Computed values

SnPb₂S₄ (Pbam) was studied in DFT (r2SCAN), where its volume equals 26 Å³ per atom.
CrMoP₂O₈ (C2/m) was studied in DFT (r2SCAN), where its ΔE_f equals -2.3 eV per atom.
Within PBE force theorem, MnMgGe (P4/nmm) (transition: Néel) is found to have a Curie–Weiss temperature from the magnetic force theorem of 918 K.
VCr₂AlO₆ (R3) was studied in r²SCAN+U, where its shear modulus equals 104 GPa and its modulus of elasticity in tension equals 272 GPa.
Si₃As₂P (Amm2) was studied in DFT (r2SCAN), where its net magnetization equals 0.0 μB per atom.
Cs4Bi2MnCl12 (R-3m) was studied in r²SCAN+rVV10, where its volume equals 31 Å³ per atom.
Within DFT (r2SCAN), ScFe4Si2 (Pnnm) is found to have a maximum on-site magnetic moment of 2.43 μ_B, a μ_0M of 0.00 T, an absolute spin polarisation at the Fermi level of 0.0 % and a magnetic energy difference ΔE = E_other − E_FM (lowest-energy other order) of -7 meV per magnetic atom.
Within G0W0 from r²SCAN, beta-lithium phosphate is found to have a minimum over k of E_c(k) − E_v(k) in r2SCAN-based G0W0 of 10.03 eV and an offset of the smallest direct gap above the band gap in G0W0 starting from r2SCAN of 0.13 eV. In experiments on Li3PO4 (Pnma), the optical gap is 8.16 eV (single crystal, 293 K, optical absorption edge at K = 100 cm-1).